Calculated properties

PET-OMat-S (machine-learned potential) gives an isolated sheet of TaS₂ (biaxial strain ε∥ = +3%) a softest optical mode frequency at q = 0 (negative if unstable) of 186.5 1/cm.
GGA-PBE predicts that GeSi₂N₄ (No. 11) (+0.5% axial strain in the [001] direction) has a unit cell dimension a of 7.785 Å, a cell parameter along the b axis of 2.981 Å, a cell parameter along the c axis of 7.858 Å, a volumetric mass density of 3.880 g/cm³, a mean nearest-neighbour distance of 1.758 Å and a shortest N–neighbor distance in the first coordination shell of 1.740 Å.
r²SCAN predicts that W₂Mo₂STe₇ (No. 6) (+2% strain along [100], no Poisson relaxation) has an electron effective mass of 0.65 m₀.
rigid-ion Morse (force field) predicts that MgZnTi2O6 (R3) (+1% biaxial strain in the (0001) plane, other dimensions held) has a strain energy of 2.898 meV/atom and a ⟨σ∥⟩ (tension positive) of 4.340 GPa.
GGA-PBEsol gives BaSrHfTiO₆ (No. 216) (-0.75% biaxial strain parallel to (001)) (remark: without LO-TO splitting) a highest-frequency Γ mode without LO–TO splitting of 835 1/cm.
GGA-PBE predicts that an isolated sheet of NbMoSe₄ has a DOS near EF (about ±0.2 eV) of 0.663 states/eV per atom.
GGA-PBEsol predicts that Y₂SiWO₈ (No. 82) has a volumetric mass density of 6.246 g/cm³, a mean nearest-neighbour distance of 1.830 Å, a unit cell dimension a of 5.029 Å, a cell parameter along the c axis of 10.89 Å and an avg. NN distance at the Y site (8 neighbors) of 2.339 Å.
PBE+D3(BJ) predicts that Cd₃ZnSe₄ (No. 156) (-0.75% biaxial strain parallel to (0001)) has an electron effective mass of 0.07 m₀.
GGA-PBE predicts that GeSn₅O₆ (No. 99) (remark: doubtful: it includes the strain energy of another functional's geometry) has a ΔHf of -1.13 eV/atom.
HSE06@PBE predicts that MgZnO2 (P3m1) (+2% biaxial strain in the (0001) plane) has a theoretical lowest direct band-gap energy E_dir of 3.561 eV. Experimentally, MgZnO2 (alloy, P63mc) has a band gap of 4.5 eV (film).
PW91 gives CoAgZn₂ (No. 123) (+0.5% biaxial strain parallel to (001)) (remark: without LO-TO splitting) a highest-frequency Γ mode without LO–TO splitting of 224 1/cm.
GGA-PBEsol gives Cd₅STe₄ (No. 160) (+1.6% axial strain in the [112̄0] direction) an average transverse strain of -0.551 %.
PET-OMAD-S+D3(BJ) (machine-learned potential) gives Al₄N₃F₃ (No. 5) (-2% biaxial strain parallel to (001)) a strain energy of 9.035 meV/atom and a ⟨σ∥⟩ (tension positive) of -7.884 GPa.
HSE06@PBE predicts that Cs₄HfSnCl₁₂ (No. 166) has a theoretical band gap of 4.35 eV.
GGA-PBEsol predicts that ZrS₂ (No. 194) (remark: doubtful) has a DOS near EF (about ±0.2 eV) of 0.201 states/eV per atom.
GGA-PBE predicts that ZnInAlO4 (R3m) has a theoretical lowest direct band-gap energy E_dir of 1.747 eV.